According to vdW-DF-C09, BaPbAl4Se4Te4 [C222] has an orientationally averaged effective hole mass (harmonic average) of 0.468 m_e.

At the mBJ level, BaSrCl4 [P4/mmm] (+1.6% biaxial strain in the (110) plane) shows an orientationally averaged effective hole mass (harmonic average) of 1.450 m_e.

According to SOGGA11, wurtzite ZnSe (+3% uniaxial strain parallel to [11-20]) has an orientationally averaged effective hole mass (harmonic average) of 0.310 m_e, an energy difference ΔE with respect to the unstrained lattice of 3.911 meV per atom and a uniaxial stress σ (positive in tension) of 1.900 GPa. Experiment gives unstrained ZnSe (zincblende, F-43m) a hole mass of 0.6 m_e.

At the r2SCAN+D3(BJ)-ATM level, Ca6SO2Cl6 [P-31m] shows an orientationally averaged effective hole mass (harmonic average) of 1.433 m_e.

At the HLE17 level, CsNa2TaTeSe3 [Cm] shows an orientationally averaged effective hole mass (harmonic average) of 1.380 m_e.

At the PBEsol+D3(BJ) level, C4H8N3O4As [P1] (remark: doubtful) shows an orientationally averaged effective hole mass (harmonic average) of 5.105 m_e.

At the vdW-DF2 level, Ba2Sr4N3H3 [C2/m] (under biaxial strain of +1% in the (010) plane) (remark: doubtful) shows an orientationally averaged effective hole mass (harmonic average) of 3.309 m_e.

At the r2SCAN+D3(BJ) level, CHF3 [P63] (at 8 GPa) (remark: doubtful) shows an orientationally averaged effective hole mass (harmonic average) of 8.365 m_e.

According to DFT (r2SCAN), AlGa4NP4 [P1] (under biaxial strain of -0.8% in the (001) plane) has an orientationally averaged effective hole mass (harmonic average) of 0.355 m_e, an energy difference ΔE with respect to the unstrained lattice of 1.466 meV per atom and a mean in-plane normal stress in the tension-positive convention of -1.621 GPa.

At the DFT (r2SCAN) level, Ca2Ta2O7 [Fd-3m] (-0.8% uniaxial strain along [111]) shows an orientationally averaged effective hole mass (harmonic average) of 1.693 m_e, an energy difference ΔE with respect to the unstrained lattice of 0.841 meV per atom and a uniaxial stress σ (positive in tension) of -2.301 GPa.

At the GFN1-xTB (tight binding) level, AlB4As5 [Imm2] (remark: doubtful) shows an orientationally averaged effective hole mass (harmonic average) of 0.258 m_e.

At the DFT-PBEsol level, MgGa2SnN4 [Pmm2] (remark: doubtful) shows an orientationally averaged effective hole mass (harmonic average) of 1.209 m_e.

According to DFT (r2SCAN), cubic CaSiO3 perovskite [Pm-3m] (at 6 GPa) has an orientationally averaged effective hole mass (harmonic average) of 0.872 m_e.

According to rev-vdW-DF2, Lu2S3 [Pnma] (on the lattice of Bi2S3) has an orientationally averaged effective hole mass (harmonic average) of 1.575 m_e.

At the DFT-PBEsol level, CsPbBr3 [P4/mbm] (under biaxial strain of +2.4% in the (001) plane) shows an orientationally averaged effective hole mass (harmonic average) of 0.190 m_e, an energy difference ΔE with respect to the unstrained lattice of 4.697 meV per atom and a mean in-plane normal stress in the tension-positive convention of 0.806 GPa. In experiments on unstrained CsPbBr3 (Pnma), the hole mass is 0.24 m_e (single crystal, angle-resolved photoelectron spectroscopy).

At the DFT (r2SCAN) level, HgZn3SeTe3 [Amm2] shows an orientationally averaged effective hole mass (harmonic average) of 0.170 m_e.

According to rVV10, C10H6Tl2F4N4 [C2/m] (pressure: 3 GPa) (remark: doubtful) has an orientationally averaged effective hole mass (harmonic average) of 2.206 m_e.

According to r2SCAN+rVV10, Zn2HgTe3 [P1] has an orientationally averaged effective hole mass (harmonic average) of 0.341 m_e.

According to EV93, AgCdAsS4 [I-4] has an orientationally averaged effective hole mass (harmonic average) of 0.971 m_e.

According to MS1, Ga4B3As7 [R3m] has an orientationally averaged effective hole mass (harmonic average) of 0.175 m_e.

At the r2SCAN-L level, Pb2I3Br [P-3m1] (with the lattice vectors of Ba2I3Br) (remark: doubtful) shows an orientationally averaged effective hole mass (harmonic average) of 1.363 m_e.

At the TASK level, C7H9NO2S [P1] (remark: doubtful) shows an orientationally averaged effective hole mass (harmonic average) of 4.872 m_e.

According to DFT (r2SCAN), LN-type ZnSnO3 (+3.6% strain along [1-100], no Poisson relaxation) has an orientationally averaged effective hole mass (harmonic average) of 2.837 m_e, an energy difference ΔE with respect to the unstrained lattice of 13.94 meV per atom and a uniaxial stress σ (positive in tension) of 10.96 GPa.

According to DFT-PBEsol, CuFeCl3Br [P1] has an orientationally averaged effective hole mass (harmonic average) of 1.935 m_e and a maximum local spin moment of 3.550 Bohr magnetons.